Simulation summary

According to PBEsol, Cd3HgZn2Te6 (Cm) (+2% (100) biaxial strain) has a strain energy Es of 3.593 meV/atom and an average of the two in-plane principal stresses (tension taken as positive) of 0.884 GPa.

According to HSE06, Mg3Cd3Se5Te (P3m1) (-0.8% uniaxial strain along [0001]) has a mean atomic volume of 28.6 Å³ per atom.

At the SevenNet-l3i5 (machine-learned potential) level, ordered PbS0.6Se0.4 (R-3m) (-4.5% [0001] uniaxial strain) shows a mean atomic volume of 27.9 Å³ per atom.

According to r2SCAN, Al3PSb2 (Imm2) ((001) plane strained biaxially by +4.5%, remaining dimensions unchanged) has a strain energy Es of 44.18 meV/atom and an average of the two in-plane principal stresses (tension taken as positive) of 5.468 GPa.

According to WC, Ta2WMoP4 (P-6m2) has a calculated electronic band gap of 0.00 eV.

At the r2SCAN level, La2AgZn3 (P-6m2) shows a DOS within ~0.2 eV of EF of 0.964 states/eV per atom, a polarization-averaged intraband plasma energy of 3.767 eV, a free-carrier plasma energy in the ab plane of 3.616 eV, a ρ × λ (directional average) of 15.39 10⁻¹⁶ Ω m² and a resistivity–mean free path product in the basal plane of 16.91 10⁻¹⁶ Ω m².

At the PBEsol+U level, Zr3GeO8 (Pmmm) shows a mean atomic volume of 12.0 Å³ per atom. In experiments on Zr3GeO8 (I-42m), the volume is 10.91 Å³/atom (diffraction).

At the rev-vdW-DF2 level, Pt3S2Se2Te2 (P3m1) shows a calculated electronic band gap of 0.00 eV.

According to HSE06+BSE, ZnSiO3 (Amm2) has a refractive index at λ = 589 nm from the Bethe–Salpeter equation of 1.709. Measurements on ZnSiO3 (amorphous) find a refractive index of 1.65 (at 589 nm).

According to PBEsol, Tl6MoO12 (R-3) (remark: without LO-TO splitting) has a highest phonon wavenumber at q = 0 (without LO–TO splitting) of 743 cm-1.

According to r2SCAN, Cs6Te2SeS (P3) (on the lattice of Fr6Te2SeS) has a softest optical mode frequency at q = 0 (negative if unstable) of 36.86 cm-1.

According to AFQMC, LiPF6 (Fm-3m) has a cohesive energy of 4.208 eV/atom.